Ni6BGa2 (P-62m, #189); MACE-MPA-0 (machine-learned potential); volume 10.9 Å³ per atom
GaIn2Sb3 (P3m1, #156); LDA; density 5.796 g/cm³; mean distance to the nearest neighbour 2.710 Å; lattice constant a 4.474 Å; lattice constant c 10.98 Å; mean distance from the Sb site to its 4 nearest neighbours 2.743 Å
ZnHgSTe (R3m, #160), at 8 GPa; PET-MAD-S 1.6 (machine-learned potential); lowest optical phonon at the zone centre (negative if imaginary) 28.08 cm⁻¹
MgZnO2 (Pmn21); PBE; bulk modulus 113 GPa
MoNi6Si6 (P6/mmm, #191), +2.4% biaxial strain in the (0001) plane, other dimensions held; MACE-MPA-0 (machine-learned potential) (remark: without LO-TO splitting); highest zone-center phonon frequency 410 cm⁻¹
PtGeSb2Te5 (P3m1), -0.75% biaxial strain in the (0001) plane; rev-vdW-DF2; lattice constant a 4.129 Å; lattice constant c 17.08 Å; density 7.567 g/cm³; mean distance to the nearest neighbour 2.900 Å; shortest distance from Pt to its first shell of neighbours 2.764 Å; longest distance from Pt to its first shell of neighbours 2.765 Å
Au2Rb5CsGe8 (Pmm2, #25); PBEsol; lattice constant a 6.948 Å; lattice constant b 12.31 Å; lattice constant c 6.102 Å; density 4.883 g/cm³; mean distance to the nearest neighbour 2.892 Å; shortest distance from Cs to its first shell of neighbours 3.563 Å
LiInOTe (Pmm2), -1.6% biaxial strain in the (001) plane; r2SCAN; calculated band gap 0.00 eV
WSi3C4 (P3m1, #156); PBE; density 5.879 g/cm³; mean distance to the nearest neighbour 1.915 Å; lattice constant a 3.107 Å; lattice constant c 10.68 Å; mean distance from the W site to its 4 nearest neighbours 2.054 Å
ZnCd2Te3 (I-4m2, #119), -3% biaxial strain in the (001) plane, other dimensions held; mBJ; calculated smallest direct gap 1.965 eV
PtTe2 (P-3m1, #164), on the lattice of VTe2; vdW-DF-cx; calculated band gap 0.00 eV [experiment: PtTe2 (layered 1T, P-3m1): band gap = 0.5 eV (monolayer, scanning tunneling spectroscopy)]
TiSi (Cmmm, #65), +2% biaxial strain in the (001) plane, other dimensions held; WC; density of states within about 0.2 eV of the Fermi level 0.602 states/eV per atom